Computed values

- Au1 Ni2 Pt3 in P4/mmm, under 2.5 GPa pressure: EAM (force field) (remark: without LO-TO splitting) highest zone-center phonon frequency 240 cm-1
- Li2BaHfO4 in I-42m: PBEsol+U (remark: without LO-TO splitting) highest zone-center phonon frequency 691 cm-1
- Ba2NF in R-3m, at 8 GPa: r²SCAN (remark: without LO-TO splitting) highest zone-center phonon frequency 425 cm-1
- Al6 Mg2 Zn1 in C2/m: PET-MAD-S 1.6 (machine-learned potential) (remark: without LO-TO splitting) highest zone-center phonon frequency 369 cm-1
- Hg3 Mg2 Se3 Te3 Zn1 in Cm: PET-MAD-S 1.6 (machine-learned potential) (remark: without LO-TO splitting) highest zone-center phonon frequency 249 cm-1
- Ca1 Ir1 Ru1 Si2 in I-4m2, in the unit cell of CaIrRuGe2: PBEsol (remark: without LO-TO splitting) highest zone-center phonon frequency 362 cm-1
- hexagonal Mn3Ge, biaxial ε∥ = +2.4%, (11-20) plane: HSE06 (remark: without LO-TO splitting) highest zone-center phonon frequency 229 cm-1
- 1T-NbTe2, -1% [1-100] uniaxial strain: rev-vdW-DF2 (remark: without LO-TO splitting) highest zone-center phonon frequency 253 cm-1; vs observed: unstrained NbTe2 (monoclinic distorted 1T, C2/m): highest zone-centre phonon = 254.1 cm⁻¹ (Raman spectroscopy)
- Mg2 O4 Ti1 in P-3m1: MACE-MPA-0 (machine-learned potential) (remark: without LO-TO splitting) highest zone-center phonon frequency 738 cm-1; vs observed: Mg2 O4 Ti1 (alloy, Fd-3m): highest zone-centre phonon = 728 cm⁻¹ (Raman spectroscopy)
- Bi1 Br1 Ca4 Te2 in I4/mmm: r²SCAN (remark: without LO-TO splitting) highest zone-center phonon frequency 179 cm-1
- Al5P3As2 in I-4m2: r²SCAN (remark: without LO-TO splitting) highest zone-center phonon frequency 471 cm-1
- Cu2 S2 Se2 Si1 Zn1 in Fmm2, biaxial ε∥ = -3%, (001) plane: MACE-MPA-0 (machine-learned potential) (remark: without LO-TO splitting) highest zone-center phonon frequency 434 cm-1
- ordered Cd0.75Hg0.25Se0.25Te0.75 in R3m: PET-OMAD-S (machine-learned potential) (remark: without LO-TO splitting) highest zone-center phonon frequency 167 cm-1
- Ge1 Te2 in P-3m1: rVV10 (remark: without LO-TO splitting) highest zone-center phonon frequency 141 cm-1
- Ag1 S2 Y1 in P2/m: PET-OMat-S+D3(BJ) (machine-learned potential) (remark: without LO-TO splitting) highest zone-center phonon frequency 324 cm-1
- Be3 S2 Se2 Zn1 in R3m, (0001) in-plane biaxial strain of -4.5%, no out-of-plane cell relaxation: PBEsol (remark: without LO-TO splitting) highest zone-center phonon frequency 665 cm-1
- Ge1 S2 in P2_1/c: PET-OMAD-S+D3(BJ) (machine-learned potential) (remark: without LO-TO splitting) highest zone-center phonon frequency 423 cm-1
- cubic antiperovskite Mg3NSb, under 6 GPa pressure: r²SCAN (remark: without LO-TO splitting) highest zone-center phonon frequency 522 cm-1
- TiMo2Cr in P4/mmm: HSE06 (remark: without LO-TO splitting) highest zone-center phonon frequency 322 cm-1
- Mg1 Mn1 O6 Te1 in P312: SevenNet-l3i5 (machine-learned potential) (remark: not the ground state; without LO-TO splitting) highest zone-center phonon frequency 641 cm-1
- Pd1 Si1 in P2_13: PET-OMAD-S (machine-learned potential) (remark: without LO-TO splitting) highest zone-center phonon frequency 293 cm-1
- CsZn4BiAs2 in P4/mmm, at 0.5 GPa: HSE06 (remark: without LO-TO splitting) highest zone-center phonon frequency 219 cm-1
- In3AlNAs3 in Pmm2, at 2 GPa: GFN1-xTB (tight binding) (remark: doubtful: it relaxed to a cell whose proportions differ from the given one's by over 8%; without LO-TO splitting) highest zone-center phonon frequency 445 cm-1
- WNi2 in Immm, +2% biaxial strain in the (001) plane: HSE06 (remark: without LO-TO splitting) highest zone-center phonon frequency 274 cm-1